We ran HSEsol on siderite (FeCO3) (No. 167) and found that its formation energy per atom is -1.60 eV/atom. In experiments on it, the formation enthalpy is -747.68 kJ/mol (siderite, 298 K).
When cubic Dy2O3 (No. 206) is calculated with optB86b-vdW, the formation energy per atom is -3.77 eV/atom. In experiments on Dy2O3 (Ia-3), the formation enthalpy is -1863.1 kJ/mol (298 K).
We ran r2SCAN on inverse Heusler Fe2CoSi and found that its formation energy per atom is -0.32 eV/atom.
We ran LDA on Heusler Co2TiSn and found that its formation energy per atom is -0.42 eV/atom. Measurements on it find a formation enthalpy of -154 kJ/mol (powder, 298 K, high-temperature direct synthesis calorimetry).
When rhombohedral LuFe2O4 (No. 166) is calculated with vdW-DF-cx, the formation energy per atom is -2.08 eV/atom.
When 2-MnP4 is calculated with vdW-DF3-opt2, the formation energy per atom is -0.43 eV/atom.
We ran PBE on cubic IrSn2 (No. 225) and found that its formation energy per atom is -0.27 eV/atom.
When B20 ReSi is calculated with LDA, the formation energy per atom is -0.35 eV/atom. When it is measured, the formation enthalpy is -52.7 kJ/mol (cubic, 298 K, uncertainty 20.9 kJ/mol).
We ran r2SCAN-L on hexagonal Ba4Ge3S9Cl2 (No. 173) and found that its formation energy per atom is -1.56 eV/atom.
We ran r2SCAN+D4 on SnP2S6 (R3) and found that its formation energy per atom is -0.37 eV/atom.
We ran revTPSS on orthorhombic Zn4Si2O7(OH)2·H2O (No. 44) and found that its formation energy per atom is -1.65 eV/atom. Measurements on Zn4Si2O7(OH)2·H2O (Imm2) find a formation enthalpy of -3865 kJ/mol for Zn4Si2H4O10 (298.15 K, melt solution calorimetry).
When perovskite SmScO3 is calculated with RPBE, the formation energy per atom is -3.30 eV/atom.